First-principles data

[SevenNet-0 (machine-learned potential)] BaCaMg4As4 in Cmmm: V/N = 24.8 Å3/atom
[rev-vdW-DF2] HfSn2WSe8 in P3m1: V/N = 24.6 Å3/atom
[GAM] Li3Sc3Pd2PtSi3 in Imm2: V/N = 14.5 Å3/atom
[r2SCAN+D3(BJ)] CdZn6Se7 in R3m, biaxially strained by -0.75% in the (0001) plane: V/N = 22.9 Å3/atom
[PBEsol] Sc2MnAuC in P4/mmm (remark: not the ground state): V/N = 15.1 Å3/atom
[MACE-MPA-0 (machine-learned potential)] Sr2CaAl7 in P-4m2: V/N = 24.5 Å3/atom
[PBEsol+U] ZnTiBr6 in Fm-3m: V/N = 31.8 Å3/atom
[PET-OMat-S (machine-learned potential)] Si2GeC3 in Cm, Cm-ordered, unlike-pair fraction 36%: V/N = 11.0 Å3/atom
[HSE06] L12 Ag3In: V/N = 18.7 Å3/atom; vs experimental value: volume = 17.79 Å³/atom (diffraction)
[PET-OMat-S (machine-learned potential)] Ru4Ag2CuNi5 in Cm, Cm-ordered, unlike-pair fraction 22%: V/N = 13.2 Å3/atom
[SevenNet-l3i5 (machine-learned potential)] NbN in I41md: V/N = 11.1 Å3/atom; vs experimental value: NbN (Fm-3m): volume = 10.47 Å³/atom (diffraction)
[PET-OMAD-S (machine-learned potential)] LiNaPb2Cl6 in R3, R3-ordered, unlike-pair fraction 25%: V/N = 26.7 Å3/atom
[PBEsol] CaTiIrAl in P4/nmm: V/N = 17.0 Å3/atom
[r2SCAN] Hg3ZnTe4 in R3m: V/N = 33.8 Å3/atom
[MEAM (force field)] CoPd3 in R-3m, at 10 GPa: V/N = 13.4 Å3/atom
[PBEsol] Bi6GeTe3Se2 in C2/m: V/N = 29.4 Å3/atom